Simulation summary

Compound & Space group & Case & Method & Remark & Result & experiment \\
\hline
orthorhombic BC$_2$N & P222$_1$, No. 17 & O dopant on a N site, doped at 1 in 8, biaxially strained by -0.8% in the (010) plane & GGA-PBEsol & doubtful & net magnetic moment of the simulation cell (spin only) 0.412 Bohr magnetons; largest local spin magnetic moment μ$_{spin}$ 0.063 Bohr magnetons & - \\
SnSiGe2 & Cm & - & GGA-PBEsol & - & mean atomic volume 24.7 Å3/atom & - \\
MoNbSe4 & P-6m2 & neutral Mo-on-Se antisite (next to 3 Mo), 24-atom cell & rev-vdW-DF2 & - & mean outward displacement of first-shell atoms from the defect site -0.207 angstrom; maximum change in position of a host atom 0.267 angstrom & - \\
trigonal vanadium(IV) sulfide (VS$_2$) & P$\bar{3}$m1, No. 164 & Sb dopant on a S site, dopant: Sb, 12.5% & DFT-LDA & - & density of electronic states g(E) within roughly 0.4 eV on either side of the Fermi level 0.648 states/eV per atom; net magnetic moment of the simulation cell (spin only) 0.000 Bohr magnetons; largest local spin magnetic moment μ$_{spin}$ 0.000 Bohr magnetons & - \\
trigonal TiWN$_2$ & P$\bar{3}$m1, No. 164 & (10$\bar{1}$0) surface, 4.9 Å slab & GGA-PBEsol & - & density of electronic states g(E) within roughly 0.2 eV on either side of the Fermi level 0.515 states/eV per atom & - \\
In2GaP3 & P3m1 & (11-20) surface, 8.1 Å film & HSE06@PBE & - & valence band maximum below the vacuum level 5.70 eV & - \\
rock salt sodium bromide & Fm$\bar{3}$m, No. 225 & - & GGA-PBEsol & - & mean atomic volume 25.9 Å3/atom & volume = 26.65 Å³/atom (305 K, diffraction) \\
Ti2Cu & I4/mmm & (100) surface, 7.2 Å film & r²SCAN & - & vacuum work function 3.49 eV & - \\
Pb2PF & R-3m & (11-20) surface, 4.2 Å film & GGA-PBE & - & valence band maximum below the vacuum level 4.09 eV & - \\
trigonal Sn$_2$Si$_4$C$_3$Ge$_3$ & P3m1, No. 156 & neutral Sn antisite on the Si site (site 1 of 4), 36-atom simulation cell & GGA-PBEsol & - & mean outward displacement of first-shell atoms from the defect site 0.176 angstrom; maximum change in position of a host atom 0.183 angstrom & - \\
ZnTe & - & (10-10) film, about 11 Å thick & PBE+D3 & - & electron affinity χ 3.64 eV & - \\
orthorhombic NbTaAsP & Imm2, No. 44 & - & r²SCAN & doubtful & average Fermi velocity 3.258 10⁵ m/s & - \\
θ-aluminum(III) oxide & - & (100) surface, 11.6 Å slab & BLYP & - & electron affinity χ 2.27 eV & Al2O3 (amorphous): electron affinity = 3 eV \\
pyrite-type platinum diantimonide & - & (001) surface, 9.8 Å slab & GGA-PBE & - & density of electronic states g(E) within roughly 0.2 eV on either side of the Fermi level 0.366 states/eV per atom & - \\
monoclinic Ga$_3$InP$_4$ & Cm, No. 8 & (010) surface, 7.8 Å slab & GGA-PBEsol & - & specific surface energy 0.78 J m⁻² & - \\
tetragonal LiNaAsPN$_4$ & I$\bar{4}$, No. 82 & - & GGA-PBEsol & - & cell length a 4.947 angstrom; unit cell dimension c 7.143 angstrom; ρ$_{calc}$ 3.645 g/cc; nearest-neighbor distance averaged over all atoms 1.821 angstrom; minimum atomic pair distance r$_{min}$ 1.649 angstrom & - \\
tetragonal TiHfC$_2$ & P4/mmm, No. 123 & (110) surface, 4.5 Å slab & GGA-PBEsol & - & calculated band gap 0.00 eV & - \\
orthorhombic Ni$_2$GeSi & Pmc2$_1$, No. 26 & (010) surface, 16.9 Å slab & GGA-PBEsol & - & specific surface energy 2.22 J m⁻² & - \\
monoclinic ZnPdMg$_4$ & C2/m, No. 12 & (100) surface, 15.1 Å slab & PET-OMat-S (machine-learned potential) & - & specific surface energy 0.66 J m⁻² & - \\
Cr3Si-type PtNb$_3$ & - & Fe dopant on a Pt site, dopant: Fe, 25% & GGA-PBEsol & - & density of electronic states g(E) within roughly 0.4 eV on either side of the Fermi level 0.934 states/eV per atom; spin polarization ratio near the Fermi energy 5.80 %; net magnetic moment of the simulation cell (spin only) 0.600 Bohr magnetons; largest local spin magnetic moment μ$_{spin}$ 0.981 Bohr magnetons & - \\
In2GaN3 & P3m1 & - & DFT-LDA & - & enthalpy of formation -0.33 eV per atom & - \\
tetragonal SnSiO$_4$ & P$\bar{4}$2$_1$m, No. 113 & (100) surface, 4.5 Å slab & r2SCAN+rVV10 & - & electron affinity χ 5.14 eV & - \\
tetragonal BiCdCaF & P4/nmm, No. 129 & Se dopant on a Bi site, site fraction 1/8 & MACE-MPA-0 (machine-learned potential) & - & energy of substitution -1.57 eV & - \\
tetragonal ZrHfGe$_2$O$_8$ & I$\bar{4}$, No. 82 & Ga dopant on a Ge site (site 1 of 2), site fraction 1/4 & GGA-PBE & - & calculated largest energy gap near the Fermi level 3.921 eV; calculated energy gap between occupied and unoccupied states 0.000 eV & - \\
monoclinic zirconium titanate (ZrTiO$_4$) & P2$_1$, No. 4 & (001) surface, 15.4 Å slab & r2SCAN+rVV10 & - & electron affinity χ 1.43 eV & - \\
copper (Cu) & - & (110) slab, roughly 10 Å in thickness, outermost Cu sites occupied by Fe & DFT-LDA & - & spin polarization ratio near the Fermi energy -58.62 %; largest local spin magnetic moment μ$_{spin}$ 2.949 Bohr magnetons & - \\
rhombohedral MoSnPtSe$_6$ & R3, No. 146 & nanosheet, 1 ML & rev-vdW-DF2 & doubtful & electron affinity χ 4.98 eV & - \\
GeBiSbTe4 & R3m & sheet, 2 layers & vdW-DF-cx & doubtful & valence band maximum below the vacuum level 5.22 eV & - \\
monoclinic Al$_3$Ga$_2$As$_5$ & Cm, No. 8 & (11$\bar{2}$0) surface, 8.0 Å slab & GGA-PBEsol & - & specific surface energy 0.75 J m⁻² & - \\
rhombohedral Zn$_4$CdSe$_3$Te$_2$ & R3m, No. 160 & - & Stillinger-Weber (force field) & - & bulk modulus K 67 GPa & - \\
γ-In2Se3 & P61 & neutral Se vacancy (site 1 of 3), 30-atom cell, Se-rich & GGA-PBEsol & doubtful & formation energy E$_f$ 1.45 eV & - \\
GaMnNi$_2$ & - & (100) slab, approximately 8 Å in thickness, {110}-oriented in the parent tetragonal frame, scandium in place of the outermost manganese & GGA-PBEsol & - & magnetic moment 0.46 μ_B/atom & - \\